Computed values

Task: estimate the r2SCAN+rVV10 result for Cr2I3Br3 in P1.
Answer: computed Eg 1.50 eV

Q: What does evGW0 give for PbSb2O6-type SrSb₂O₆ in P-31m?
A: The computed Eg is 5.78 eV.
When it is measured, the band gap is 5.0 eV (powder, optical).

Task: estimate the HSE06 with spin-orbit coupling result for zinc-blende CdS in F-43m.
Answer: computed Eg 2.08 eV
In the lab, CdS (F-43m) shows a band gap of 2.42 eV (sphalerite, 298 K).

Q: What does PBE0 give for BeCO3 in Pna21?
A: The computed Eg is 8.75 eV.

Q: What does GGA-PBE give for cubic Be₂C in Fm-3m?
A: The computed Eg is 1.17 eV.

Task: estimate the HSE06 result for LaAc3Fe4O12 in Im-3m.
Answer: computed Eg 3.64 eV

Task: estimate the HSE06 result for SrCdO2 in I41/amd.
Answer: computed Eg 2.71 eV

Q: What does HSE06 give for triclinic NaBeBO₃ in P-1?
A: The computed Eg is 6.64 eV.

Q: What does r²SCAN give for NaLuP2S6 in P-1?
A: The computed Eg is 2.90 eV.

Task: estimate the HSE06 result for Fr2TeAt6 in P-3m1.
Answer: computed Eg 1.33 eV

Q: What does r2SCAN+rVV10 give for YScSe3 in Pnma?
A: The computed Eg is 0.58 eV.

Q: What does HSE06 give for cubic Cs₂NaGaF₆ in Fm-3m?
A: The computed Eg is 8.36 eV.

Task: estimate the HSE06 result for cubic NaBaCeBiO₆ in F-43m.
Answer: computed Eg 3.58 eV

Q: What does r2SCAN+rVV10 give for orthorhombic Ge₂Te₃ in Fdd2?
A: The computed Eg is 1.26 eV.

Q: What does r²SCAN give for MgTa3H5 in Cm?
A: The computed Eg is 0.00 eV.

Task: estimate the r2SCANh result for rhombohedral ordered SrSe₀.₅S₀.₅ in R-3m.
Answer: computed Eg 3.28 eV

Q: What does GGA-PBE give for monoclinic Y₂OsIr₃B₄ in C2?
A: The computed Eg is 0.00 eV.

Q: What does r2SCAN+U give for cubic Y₃Al₃Cr₂O₁₂ in Ia-3d?
A: The computed Eg is 3.51 eV.

Task: estimate the GGA-PBE result for Zr3Ta2ReSi3 in P4/nmm.
Answer: computed Eg 0.00 eV

Q: What does HSE06 give for triclinic AgHg₂Xe₂I₅ in P1?
A: The computed Eg is 2.38 eV.

Task: estimate the HSE06 result for tetragonal LiLaSiO₄ in I-4.
Answer: computed Eg 6.73 eV

Q: What does GGA-PBE give for cryolite-type Na3YCl6 in P21/c?
A: The computed Eg is 5.22 eV.

Task: estimate the r2SCAN+rVV10 result for orthorhombic CuFeSiO₄ in Fdd2.
Answer: computed Eg 0.23 eV

Task: estimate the HSE06 result for HgSe6Br2 in C2/m.
Answer: computed Eg 1.76 eV

Task: estimate the HSE06 result for rhombohedral Li₆Zn₄O₇ in R3.
Answer: computed Eg 3.97 eV

Task: estimate the DD-r2SCANH with spin-orbit coupling result for monoclinic Sr₂ZnWO₆ in P2₁/c.
Answer: computed Eg 5.30 eV

Task: estimate the r²SCAN result for tetragonal LiTe in P4₂/mcm.
Answer: computed Eg 0.00 eV

Task: estimate the HSE06 result for monoclinic HgCH₄ in P2₁/m.
Answer: computed Eg 3.00 eV

Task: estimate the GGA-PBEsol result for CsCl-type CsBr in Pm-3m.
Answer: computed Eg 4.45 eV
Experiment gives it a band gap of 7.3 eV (CsCl type, mostly low-temperature values).

Q: What does r2SCAN+rVV10 give for RbPb2Br5 in I4/mcm?
A: The computed Eg is 3.35 eV.
Experimentally, it has an optical gap of 3.51 eV (tetragonal layered, powder, optical absorption spectroscopy).

Task: estimate the DD-r2SCANH with spin-orbit coupling result for Na3Au2O4F in C2/m.
Answer: computed Eg 4.15 eV

Q: What does HSE06 give for orthorhombic Ba₂CdAs₂ in Cmc2₁?
A: The computed Eg is 1.03 eV.